First-principles data

PBEsol gives Ba1 Rh2 Sn1 (R-3m) (uniaxially strained by +1.5% along [0001]) (remark: without LO-TO splitting) a highest zone-center phonon frequency of 219 cm-1.

r²SCAN+SOC gives As1 Si1 Ta1 (P4/nmm) a volume of 16.1 Å³/atom. In the lab, it shows a volume of 16.03 Å³/atom (diffraction).

PET-OMAD-S (machine-learned potential) predicts that Cs1 I3 Tl2 (P-3m1) (remark: without LO-TO splitting) has a highest zone-center phonon frequency of 79 cm-1.

PET-MAD-S 1.6 (machine-learned potential) predicts that InGaSTe (Pmn21) (remark: doubtful: it relaxed to a cell whose proportions differ from the given one's by over 8%) has a shear modulus (Hill average) of 12.77 GPa, a Young's modulus (Hill average) of 31.61 GPa, a highest zone-centre vibration of the computed cell of 351.0 cm⁻¹, a Poisson's ratio (Hill average) of 0.238, a longitudinal speed of sound in a polycrystal of 2.737 km/s and a transverse speed of sound in a polycrystal of 1.606 km/s.

PET-OMat-S (machine-learned potential) gives ordered HfSb0.75As0.25Bi (I4mm) a transverse speed of sound in a polycrystal of 1.631 km/s and an elastic Debye temperature of 184.5 K.

r²SCAN+D3(BJ) predicts that Br5 I1 Li2 Te1 (Cm) (uniaxially strained by -1% along [100]) has an energy relative to the unstrained cell of 0.324 meV/atom and a uniaxial stress, positive in tension of -0.361 GPa.

HSE06 predicts that CoNi3Si8 (Cmmm) has a formation energy of -0.39 eV/atom.

r²SCAN predicts that Rh2B3 (P63/mmc) has a volume of 9.7 Å³/atom.

PET-MAD-S 1.6 (machine-learned potential) gives Ag3 K1 Rb2 Sb2 (R-3m) a bulk modulus of 18 GPa.

vdW-DF-cx gives Ir4 Ru1 (I4/m) a calculated band gap of 0.00 eV.

OFR2 gives Sc2RuCo (P4/mmm) a formation energy of -0.44 eV/atom.

HSE12s predicts that As1 Cs1 Rb2 (Fm-3m) has a lowest optical phonon at the zone centre (negative if imaginary) of 48.37 cm⁻¹.

rev-vdW-DF2 predicts that Au3 Cu5 (Cmmm) (under 3 GPa pressure) has a density of states within about 0.2 eV of the Fermi level of 0.290 states/eV per atom.

r²SCAN predicts that manganese carbodiimide (MnCN2) (P-6m2) (lattice fixed to that of FeCN2) has a highest zone-centre vibration of the computed cell of 2289 cm⁻¹ and a largest spin moment on one atom of 4.229 μB.

PBEsol predicts that strontium carbonate (SrCO3) (Imm2) has a static dielectric constant of 7.8. Measurements on SrCO3 (strontianite) find a static permittivity of 8.85 (at 167 kHz).

MACE-MPA-0 (machine-learned potential) predicts that B1 Ga1 Ti1 (P-6m2) ((0001) in-plane biaxial strain of +0.5%) has a lowest optical phonon at the zone centre (negative if imaginary) of 145.6 cm⁻¹.

HSE06 predicts that Al4 As1 Te3 (I4/mmm) (remark: without LO-TO splitting) has a highest zone-center phonon frequency of 226 cm-1.

HSE06 predicts that ordered Hg0.25Zn0.5Cd0.25S0.25Se0.75 (Cm) has a volume of 25.1 Å³/atom.

BEEF-vdW gives SrHgSi (P63/mmc) a formation energy of -0.28 eV/atom.

optPBE-vdW predicts that Al4 Co2 Rh1 (R-3m) has a formation energy of -0.63 eV/atom.

LDA predicts that Ag2 Au1 F6 Na3 (C2/m) has a calculated band gap of 1.87 eV.

HSE06 predicts that SrCaRh2Ge2 (P4mm) has a calculated band gap of 0.00 eV.

PBEsol gives ZnZrTa (Cmme) (on the lattice of MgZrTa) a mean distance to the nearest neighbour of 2.899 Å and a mean distance from the Zn site to its 14 nearest neighbours of 3.174 Å.

r²SCAN predicts that Mg1 Na2 Se4 Si1 (I-42m) has a density of 3.678 g/cm³, a mean distance to the nearest neighbour of 2.543 Å, a lattice constant a of 7.567 Å, a lattice constant c of 6.533 Å and a mean distance from the Mg site to its 4 nearest neighbours of 2.606 Å.

PBEsol gives C1 Ge7 (Amm2) ((001) in-plane biaxial strain of +1.6%) a density of states within about 0.2 eV of the Fermi level of 0.147 states/eV per atom, an energy relative to the unstrained cell of 3.856 meV/atom and a mean in-plane stress, positive in tension of 1.923 GPa.

HSE06 predicts that Bi1 Hg1 La1 O1 (P4/nmm) (remark: without LO-TO splitting) has a highest zone-center phonon frequency of 338 cm-1.

HSE06 gives Al3 Co4 Si1 (Im-3m) (remark: doubtful) a formation energy of -0.50 eV/atom.

r²SCAN gives Ga1 Gd3 O1 (Pm-3m) (uniaxially strained by -2.4% along [001]) (remark: not the ground state) a density of states within about 0.2 eV of the Fermi level of 0.544 states/eV per atom, a spin polarisation near the Fermi level of 22.60 %, a largest spin moment on one atom of 7.115 μB, an energy relative to the unstrained cell of 4.273 meV/atom and a uniaxial stress, positive in tension of -2.911 GPa.

PBEsol predicts that Mg1 O3 Zn2 (Pmm2) has a formation energy of -1.86 eV/atom.

PBEsol predicts that Ga2 Ge2 La1 Y1 (P-3m1) (remark: doubtful: the cell's symmetry or starting geometry may have kept it from a lower structure) has a formation energy of -0.73 eV/atom.

HSE06 gives rutile-type silica (uniaxially strained by -2% along [100]) a calculated band gap of 7.78 eV. Experiment gives unstrained SiO2 (P42/mnm) an optical gap of 8.75 eV (single crystal, 290 K, optical absorption threshold).

r²SCAN gives ordered CaZn2Al0.5Ga1.5 (C222) a formation energy of -0.36 eV/atom.